Calculated properties

Ir$_{2}$F$_{9}$ in P1 by r2SCAN (remark: the magnetic order is undecided) → max. atomic moment 0.63 Bohr magnetons, μ_0M_s 0.23 T, absolute value of the spin polarization at E$_{F}$ 100 %, min(E$_{non}$-FM) − E$_{FM}$ 1 meV per magnetic atom
perovskite LuMnO$_{3}$ by HSE06 → lowering of the HSE06 energy gap when all spins are set parallel 0.77 eV, E$_{g}$ (HSE06, FM) 1.93 eV
Rb$_{2}$NaRuBr$_{6}$ in P$\bar{3}$m1 by r2SCAN → atomic volume 33 Å³/atom
Sr2CuTeO6 in I4/m by HSE06 → atomic volume 13 Å³/atom; vs observed: volume = 12.49 Å³/atom (diffraction)
Li$_{2}$CoFeO$_{4}$ in P2/m by r2SCAN → magnetic moment per atom 0.0 μ_B/atom
NaCaBi in P-62m by r²SCAN+rVV10 → formation energy per atom -0.8 eV/atom
MgPdCu in Pnma by r2SCAN → theoretical density 7.44 g/cm3, decomposition energy (negative if stable) 110 meV per atom, atomisation energy per atom 3.60 eV/atom, DOS(E$_{F}$) 0.31 per eV per atom
LaLu$_{2}$BiO$_{6}$ in Pmc2$_{1}$, without spin polarization by PBE → atomic volume 15 Å³/atom
Sr$_{4}$La$_{3}$Te$_{4}$Cl$_{6}$ in R$\bar{3}$m by r2SCAN → theoretical density 4.61 g/cm3, decomposition energy (negative if stable) 25 meV per atom, atomisation energy per atom 4.48 eV/atom, DOS(E$_{F}$) 0.35 per eV per atom
Ni3Ga7 in Im-3m by PBE → formation energy per atom -0.3 eV/atom
GdNi2S in Pnma by r2SCAN → magnetic moment per atom 1.9 μ_B/atom
V$_{2}$GaN MAX phase by r2SCAN → compression modulus 173 GPa
cubic SrZrO$_{3}$ by r2SCAN → formation energy per atom -3.5 eV/atom; vs observed: SrZrO3 (Pnma): formation enthalpy = -1767.3 kJ/mol (298 K)
KTaN2 in R-3m by PBE → atomic volume 14 Å³/atom
strontium ferromolybdate in No. 14 by r²SCAN+U → theoretical density 5.69 g/cm3, decomposition energy (negative if stable) -9 meV per atom; vs observed: Sr2FeMoO6 (double perovskite, P4/mmm): density = 5714 kg/m³
CaSm$_{3}$N in Pm$\bar{3}$m by PBEsol → f-electron excitation energy to the unoccupied bands in the Hubbard-I approximation 5.1 eV